First-principles data

Compound  Space group  System  Functional  Result  expt.
alpha-tungstia  P4/ncc  -  DFT (PBE)  lattice parameter a 5.320 Å; unit-cell parameter c 7.993 Å  a = 5.288, c = 7.863 Å (diffraction)
titanium orthosilicate  P321  oxygen-site nitrogen (N_O) (next to 1 Si and 1 Ti), 12.5% N doping  DFT (PBEsol)  lattice parameter a 5.323 Å; unit-cell parameter c 9.426 Å; average distance from the dopant site to its 2 nearest neighbors 1.791 Å; lattice volume change on a per-atom basis 3.237 %  -
ordered In₀.₅Ga₀.₅N  -  (11-20) film, approximately 8 Å thick, indexed in the unit cell of the ordered structure  DFT (PBEsol)  lattice parameter a 5.500 Å; cell length b 5.809 Å; avg. NN distance rNN 1.958 Å; geometric thickness (center to center of the outermost atoms) 7.062 Å  -
ordered Hg₀.₅Zn₀.₅S₀.₅Se₀.₅  P3m1  zinc-site aluminum (Al_Zn), 1/9 substitution  r2SCAN meta-GGA  lattice parameter a 4.095 Å; unit-cell parameter c 6.794 Å; average distance from the dopant site to its 4 nearest neighbors 2.396 Å; lattice volume change on a per-atom basis 1.227 %  -
BiCuSCl₂  Cmcm  bismuth-site zirconium (Zr_Bi), 16.7% Zr doping  r2SCAN+D3(BJ)  lattice parameter a 4.012 Å; cell length b 12.55 Å; unit-cell parameter c 8.397 Å; average distance from the dopant site to its 4 nearest neighbors 2.695 Å; lattice volume change on a per-atom basis -0.810 %  -
ordered CuIn₀.₅Al₀.₅O₂  P3̄m1  -  DFT (PBEsol)  lattice parameter a 3.069 Å; unit-cell parameter c 11.54 Å  -
ordered Ge₁.₅Si₁.₅N₄  Pm  germanium-site indium (In_Ge) (site 2 of 3), 1/6 substitution  r2SCAN meta-GGA  lattice parameter a 7.796 Å; cell length b 3.022 Å; unit-cell parameter c 7.946 Å; average distance from the dopant site to its 4 nearest neighbors 2.020 Å; lattice volume change on a per-atom basis 3.404 %  -
Si4GeC3  P-43m  Al substituting for Si, 12.5% Al  DFT (PBE)  lattice parameter a 4.704 Å; average distance from the dopant site to its 4 nearest neighbors 2.129 Å; lattice volume change on a per-atom basis 1.139 %  -
GeBi₂Se₄  R3m  -  rev-vdW-DF2  lattice parameter a 4.103 Å; unit-cell parameter c 39.27 Å; density 7.016 g/cm^3; avg. NN distance rNN 2.842 Å; average interlayer distance d 13.09 Å  -
WTaN₂  Pmm2  nitrogen-site oxygen (O_N) (next to 4 Ta and 2 W), 6.25% O doping  r2SCAN meta-GGA  lattice parameter a 2.881 Å; cell length b 2.902 Å; unit-cell parameter c 5.073 Å; average distance from the dopant site to its 6 nearest neighbors 2.291 Å; lattice volume change on a per-atom basis 0.775 %  -
HgCdSTe  P-4m2  -  r2SCAN meta-GGA  lattice parameter a 4.426 Å; unit-cell parameter c 12.38 Å  -
Zn₃SeTe₂  P3m1  -  r2SCAN meta-GGA  lattice parameter a 4.223 Å; unit-cell parameter c 10.32 Å; density 5.522 g/cm^3; avg. NN distance rNN 2.548 Å; separation of the closest pair of atoms 2.454 Å  -
Nb  Im-3m  -  DFT-LDA  lattice parameter a 3.246 Å  a = 3.3 Å (body-centred cubic, 300 K, X-ray diffraction)
ordered Cd₀.₅Zn₀.₅Te  P3m1  -  r2SCAN meta-GGA  lattice parameter a 4.461 Å; unit-cell parameter c 7.390 Å; density 5.645 g/cm^3; avg. NN distance rNN 2.702 Å; separation of the closest pair of atoms 2.654 Å  -
ordered Sn₀.₅Ge₀.₂₅Si₀.₂₅  P3m1  -  r2SCAN meta-GGA  lattice parameter a 4.270 Å; unit-cell parameter c 14.18 Å  -
θ-tantalum(III) nitride  P6̄m2  nitrogen-site carbon (C_N), 1/18 substitution  r2SCAN meta-GGA  lattice parameter a 2.943 Å; unit-cell parameter c 2.883 Å; average distance from the dopant site to its 6 nearest neighbors 2.223 Å; lattice volume change on a per-atom basis 0.382 %  -